Simulation summary

ordered Sc0.5In0.5N in P4/mmm, No. 123, +3.38% shear strain between [100] and [001] | DFT (r2SCAN) | ΔE vs. the undeformed cell 6.091 meV atom⁻¹ | shear stress σs 4.766 GPa
LiBiPb2O6 in R3, No. 146 | DFT (PBEsol) | electron effective mass 2.28 m_e
MnPdNi6 in P4/mmm, No. 123 | DFT (LDA) | total magnetic moment per atom 0.7 Bohr magnetons per atom
TiVP2 in Imm2, No. 44 | DFT (LDA) | calculated Eg 0.0 eV
Cu2NiPbS4 in I-4, No. 82, +1.6% uniaxial strain along [001], other dimensions held | DFT (LDA) | mean density of states in a window of roughly ±0.2 eV centred on EF 0.701 states/eV per atom
clinoenstatite (MgSiO3), +1.6% biaxial strain in the (010) plane | PBE+D3(BJ) | calculated Eg 4.8 eV; vs experiment: unstrained MgSiO3 (enstatite, Pbca): band gap = 8.8 eV (300 K, normal-incidence specular reflectance)
ScCu2InO4 in C2/m, No. 12 | AM05 (remark: doubtful: it includes the strain energy of another functional's geometry) | formation energy from the elements -1.7 eV/atom
VSnS4 in P3m1, No. 156 | PBE+D3(BJ) | volume per atom 20 Å3/atom
SnGe9Si2 in P3m1 | DFT (PBEsol) | cell parameter a 4.021 Å | lattice parameter c 19.94 Å | mass per unit volume 4.929 g/cc | nearest-neighbor distance averaged over all atoms 2.453 Å | smallest first-neighbour distance of germanium 2.421 Å | largest Ge–ligand distance in the first coordination shell 2.641 Å
ordered W0.5Mo0.5N in P3m1, No. 156 | vdW-DF-cx (remark: doubtful: it includes the strain energy of another functional's geometry) | ΔE relative to the P-6m2 ordered structure (12% unlike pairs) -1.484 meV atom⁻¹
In2GaAlO6 in R3, -2.4% uniaxial strain along [1-100] | DFT (PBE) | electron effective mass 0.22 m_e
alpha-CsPbI3 | DFT (r2SCAN) | volume per atom 51 Å3/atom; vs experiment: CsPbI3 (Pnma): volume = 44.51 Å³/atom (295 K, diffraction)
ordered Sn1.5Ge0.5C in P3m1, No. 156, -2.4% biaxial strain in the (0001) plane | DFT (PBE) (remark: doubtful) | mean density of states in a window of roughly ±0.4 eV centred on EF 0.279 states/eV per atom
Sc2GaN3 in P-3m1, No. 164, +1% biaxial strain in the (0001) plane | hybrid DFT (HSE06) | calculated Eg 1.9 eV
WTiO4 in Cmmm, No. 65, at 4 GPa | DFT (PBEsol) | mean density of states in a window of roughly ±0.2 eV centred on EF 0.571 states/eV per atom
Cd3GaN in Pm-3m | WC | formation energy from the elements 0.5 eV/atom
ZnSnF6 in Pm, No. 6, -4.5% biaxial strain in the (100) plane, other dimensions held | r²SCAN+rVV10 | ΔE vs. the undeformed cell 26.83 meV atom⁻¹ | direction-averaged in-plane stress σip (positive for tension) -7.835 GPa
B2 NiAl in Pm-3m, No. 221 | PW91 | volume per atom 12 Å3/atom; vs experiment: volume = 11.96 Å³/atom (diffraction)
GaBAs2 in P3m1, No. 156 | PET-OMAD-S (machine-learned potential) | B0 89 GPa
SiO2 in I41/amd, No. 141 | DFT (PBE) | softest optical mode frequency at q = 0 (negative if unstable) 332.6 cm-1 | mean clamped-ion dielectric constant 3.256 | directionally averaged long-wavelength refractive index 1.804 | linear birefringence (e-ray index minus o-ray index) 0.017; vs experiment: SiO2 (amorphous): electronic permittivity = 2.25, refractive index = 1.458 (fibre core); SiO2 (phase not stated): size of the birefringence = 0.009
RuCoIrPtSi8 in Pmm2, No. 25, +2.4% biaxial strain in the (001) plane, other dimensions held | DFT (PBEsol) | mean density of states in a window of roughly ±0.4 eV centred on EF 0.338 states/eV per atom
ordered Na0.5Li0.5NbO3 in R3, No. 146, +0.5% biaxial strain in the (0001) plane | PW91 (remark: doubtful) | hole conductivity effective mass (directional harmonic mean) 2.977 m_e
Li4AgAlSn2 in C2/m, No. 12 | DFT (PBEsol) | average Li-site bond length (15 nearest neighbors) 3.187 Å
ordered Cs0.5Rb0.5Cl0.75Br0.25 in P4mm, No. 99, +1.6% biaxial strain in the (100) plane | B3LYP | calculated Eg 6.0 eV